First-principles data

Task: estimate the DFT-r2SCAN result for BaO₅Sn₂ [No. 12].
Answer: calculated density 6.67 g cm⁻³, formation energy with respect to competing phases 100 meV per atom and atomization energy per atom 4.99 eV/atom

Task: estimate the DFT-HSE06 result for trirutile O₆Sb₂Zn.
Answer: calculated energy band gap 2.8 eV
Experimentally, it has a band gap of 3.31 eV (single crystal, 295 K, UV-vis absorption edge).

Q: What does DFT-r2SCAN give for Cr₃Ru₁₃Si₁₆ [No. 146]?
A: The shear modulus is 117 GPa and the elastic modulus is 296 GPa.

Q: What does G0W0@r²SCAN, with r²SCAN's spin-orbit correction give for In12P10S3 [R3] (light: lamp, lifetime: 1, gap: G0W0, bands: semilocal)?
A: The calculated cell absorber Eg is 1.60 eV.

Task: estimate the DFT-r2SCAN result for B₃Nb₅ [No. 194].
Answer: mean atomic volume 14 Å³/atom

Q: What does r²SCAN+rVV10 give for BiCo₂Se₅Y [No. 11]?
A: The formation enthalpy is -0.8 eV/atom.

Q: What does DFT-r2SCAN give for Nb₂O₃ [No. 75]?
A: The calculated energy band gap is 0.0 eV.

Task: estimate the r²SCAN+U result for F₃Fe [No. 182].
Answer: maximal altermagnetic spin-splitting energy 0.29 eV, average altermagnetic (AM) splitting of opposite-spin bands 0.037 eV and energy of the lowest non-altermagnetic order relative to the lowest altermagnetic order 37.1 meV per magnetic atom

Q: What does DFT-r2SCAN give for Cu₆Sn [No. 11]?
A: The mean atomic volume is 13 Å³/atom.

Task: estimate the DFT-r2SCAN result for SiV [No. 11].
Answer: formation enthalpy -0.3 eV/atom

Q: What does HSE06 with spin-orbit coupling give for Al₂Ga₂SiW₂ [No. 12]?
A: The SOC-included electronic gap at the HSE06 level is 0.00 eV and the E_inv (HSE06, negative for inverted bands) is -0.25 eV.

Task: estimate the r²SCAN+rVV10 result for Ag2S [Cmcm] (no spin).
Answer: shear modulus 10.4 GPa and elastic modulus 29 GPa

Q: What does DFT-r2SCAN give for C₃Hf₂V₂ [No. 12]?
A: The calculated density is 9.73 g cm⁻³, the formation energy with respect to competing phases is 25 meV per atom, the atomization energy per atom is 7.26 eV/atom and the electronic DOS g(EF) is 0.37 per eV per atom.

Task: estimate the DFT-r2SCAN result for CoMn₃ [No. 136].
Answer: mean atomic volume 13 Å³/atom

Task: estimate the DFT-r2SCAN result for Ti3Fe5Co4Si4 [Fm-3m].
Answer: formation enthalpy -0.5 eV/atom

Task: estimate the HSE06 with spin-orbit coupling result for KMoNbO₆ [No. 100].
Answer: calculated energy band gap 1.7 eV